Simulation summary

According to HISS, Al2 As1 Ga2 P3 [Fmm2] has a computed band gap of 2.36 eV.
According to HSE, Ba2 F1 In1 O3 [P4/nmm] has a computed band gap of 3.62 eV. Experiment gives it a band gap of 4.28 eV (powder, diffuse reflectance).
At the TASK level, Cs3 Fr2 H6 Rb1 [Cm] shows a computed band gap of 4.52 eV.
According to HISS+SOC, Cs2Li3At5 [C2/m] (+2.4% biaxial strain in the (100) plane) has a computed band gap of 3.11 eV.
At the HSE12s level, Br1 Cl5 Cs2 Ga2 [P1] ((001) plane strained biaxially by +1%) shows a computed band gap of 4.86 eV.
At the MS1 level, Mg1 Se4 Zn3 [P3m1] shows a computed band gap of 1.93 eV.
According to HSE, Sc2InN3 [P-3m1] (at 4 GPa) has a computed band gap of 2.10 eV.
At the r²SCAN+D3(BJ) level, B2 Ga1 P2 Sb1 [P3m1] (at 20 gigapascals) shows a computed band gap of 0.00 eV.
According to r²SCAN+rVV10, Mo1 Ni2 Pt1 [Pmm2] has a computed band gap of 0.00 eV.
At the r²SCANh level, Al4 As1 In1 P4 [R3m] shows a computed band gap of 2.04 eV.
According to rMS-RPBEl, Pb5 S5 Sn1 Te1 [P3m1] has a computed band gap of 0.15 eV.
According to DD-r²SCANH, ZnN6 [P21/c] (+1.5% uniaxial strain along [010], other dimensions held) has a computed band gap of 6.64 eV.
According to HSE, Cu1 Ni1 V2 [P4/mmm] has a computed band gap of 0.00 eV.
According to optPBE-vdW, As2 In7 Sb5 [R3m] (uniaxial [11$\bar{2}$0] strain of +0.75%) has a computed band gap of 0.00 eV.
According to r²SCAN, As1 P3 [R3] has a computed band gap of 1.30 eV.
At the mBEEF level, LuMoN3 [Cmcm] (on the lattice of BiMoN3) shows a computed band gap of 0.74 eV.